Computed values

## FeCo2PtNi4 in P-4m2
PBEsol results
ΔEf: -0.04 eV/atom

## Ta5Ge3 in P6_3/mcm
PET-OMat-S (machine-learned potential) results
ΔEf: -0.28 eV/atom

## Cu6TaNbSe8 in P-42m
PET-OMAD-S (machine-learned potential) results
ΔEf: -0.49 eV/atom

## In4Al2P3Sb3 in Cm
PET-OMat-S (machine-learned potential) results
ΔEf: -0.18 eV/atom

## HfTiS4 in P-3m1
optB88-vdW results
remark: doubtful: it includes the strain energy of another functional's geometry
ΔEf: -1.63 eV/atom

## Cd5HgS5Se in P3m1
PET-OMAD-S (machine-learned potential) results
ΔEf: -0.54 eV/atom

## K8Te3Se in Pm-3m
PBE results
ΔEf: -1.04 eV/atom

## Sc2GaN3 in I4/mmm
WC results
ΔEf: -1.66 eV/atom

## TiHf2NbO8 in P2
RPBE results
remark: doubtful: it includes the strain energy of another functional's geometry
ΔEf: -3.01 eV/atom

## CrFe2 in Fmmm
r2SCAN results
remark: doubtful: it includes the strain energy of another functional's geometry
ΔEf: 0.20 eV/atom

## Ta2WCrP4 in P3m1
PBE results
remark: doubtful: it includes the strain energy of another functional's geometry
ΔEf: -0.69 eV/atom

## Cr3SiO8 in Pmmm
PBE results
ΔEf: -2.04 eV/atom

## WReS2Se2 in P3m1
PET-OMat-S (machine-learned potential) results
remark: doubtful: it includes the strain energy of another functional's geometry
ΔEf: -0.41 eV/atom

## rock-salt yttrium monoarsenide
LDA results
ΔEf: -1.66 eV/atom
experiment: formation enthalpy = -324 kJ/mol (298 K, thermochemical tables)

## Ag2CoFeF7 in Ima2
PBE+U results
ΔEf: -2.07 eV/atom

## NiCu in P4/nmm
r2SCAN results
remark: doubtful: it includes the strain energy of another functional's geometry
ΔEf: 0.04 eV/atom